TaAsBr, ultrathin sheet; GGA-PBE; a-axis lattice constant 3.494 Å; vertical height h between the lowest and highest atoms 3.447 Å
monoclinic ZnHgCd3Te5 (space group Cm); Stillinger-Weber (force field); lowest optical phonon frequency at Γ (imaginary shown as negative) 46.60 cm^-1
orthorhombic Pb2Na2K2PN3 (space group Fmm2); PET-MAD-S 1.6 (machine-learned potential); Voigt–Reuss–Hill shear modulus 12.23 GPa; VRH Young's modulus 32.68 GPa; highest zone-center phonon frequency of the computed cell 434.8 cm^-1; energy relative to the composition-weighted average of KNaPbN2 and KNaPbP2 in their P-4m2 forms 24.29 meV atom⁻¹
TaW2 (space group Fmmm), (001) surface, 13.5 Å film; LDA; workfunction 5.06 eV
BSb, Ge substituting for B in a sheet, 1 in 16; RPBE; EA 4.38 eV
orthorhombic Al2InAs2Sb (space group Imm2), Ga substitutional on Al (next to 4 As), 1 in every 10 substituted; r²SCAN; a-axis lattice constant 4.204 Å; cell length b 4.233 Å; lattice parameter c 17.97 Å; average bond length at the dopant site (4 nearest neighbors) 2.504 Å; relative change in mean atomic volume 0.003 %
Pb3SSe2 (space group Immm), (001) surface, 19.6 Å film; PBE+SOC (remark: doubtful: it includes the strain energy of another functional's geometry); surface energy γ 0.31 J/m^2
monoclinic AlMg(001) slab (space group P2/m), 22.7 Å slab; GGA-PBEsol; mean nearest-neighbor separation 2.870 Å; slab thickness between the outermost nuclei 20.14 Å; shortest interatomic contact 2.793 Å
B20 NiSi (space group P213), Ge substituting for Si, 6.25% Ge; GGA-PBEsol; DOS near E_F (about ±0.4 eV) 0.366 states/eV per atom
monoclinic PdTa2S6 (space group C2/m); LDA; formation energy per atom -1.07 eV/atom
monoclinic IrTe2 (iridium ditelluride) (space group C2/m), (100) surface, 10.1 Å slab; optB88-vdW; DOS near E_F (about ±0.2 eV) 0.567 states/eV per atom
TiSnS4, (110) film, about 8 Å thick (on the ordered crystal's own axes); HSE; EA 5.19 eV
rhombohedral ordered Sn0.75Ge0.25I2 (space group R-3m); LDA; mean atomic volume 37.6 Å3/atom
Sr4Sb4Bi3P (space group I4mm); LAK (remark: doubtful: it includes the strain energy of another functional's geometry); energy relative to the composition-weighted average of SrSbP and SrSbBi in their P4/nmm forms 32.62 meV atom⁻¹
Ca3Cu2O4Cl2 (space group I4/mmm), (101) surface, 11.5 Å film; GGA-PBE; workfunction 5.12 eV
trigonal ordered Hg0.5Zn0.5S (space group P3m1); GGA-PBEsol; compression modulus 66 GPa
MgHg4S5 (space group R3m), (11-20) surface, 6.3 Å film; GGA-PBE; calculated smallest direct gap 1.160 eV
rhombohedral AlInPAs (space group R3m), at a (0001) biaxial strain of +3%, indices referred to the ordered structure's axes; GGA-PBEsol; a-axis lattice constant 4.195 Å; lattice parameter c 19.73 Å
orthorhombic ordered Sn0.5Ge0.5 (space group Imm2); PET-OMat-S (machine-learned potential); mean atomic volume 30.0 Å3/atom
trigonal Al2GaEuAs(11-20) slab (space group P3m1), 6.3 Å slab; GGA-PBEsol (remark: doubtful); DOS near E_F (about ±0.2 eV) 0.800 states/eV per atom; spin polarization near E_F 56.71 %
Al3GaSb3Bi (space group Pmm2), neutral Sb-on-Bi antisite, 32-atom cell; GGA-PBEsol; average outward relaxation of the first-neighbor shell around the defect -0.055 Å; largest displacement of a host atom 0.056 Å
TiMo (space group Cmmm), (100) surface, 14.3 Å film; SevenNet-l3i5 (machine-learned potential); surface energy γ 2.13 J/m^2
tetragonal Ga3P2Sb (space group I-4m2), neutral Sb antisite on the P site, 30-atom supercell; HSE06@PBE; calculated largest spacing between adjacent energy levels near the Fermi level 1.217 eV; calculated gap between the highest occupied and lowest unoccupied levels 1.217 eV [expt.: Ga3P2Sb (alloy, F-43m): band gap = 1.7 eV (film, spectroscopic ellipsometry)]
ZnHg2S2Se (space group P1); PET-OMAD-S (machine-learned potential); mean atomic volume 24.1 Å3/atom